compound  functional  mean atomic volume [Å3/atom]  lab value
elemental ruthenium  PBE  14  volume = 13.57 Å³/atom (diffraction)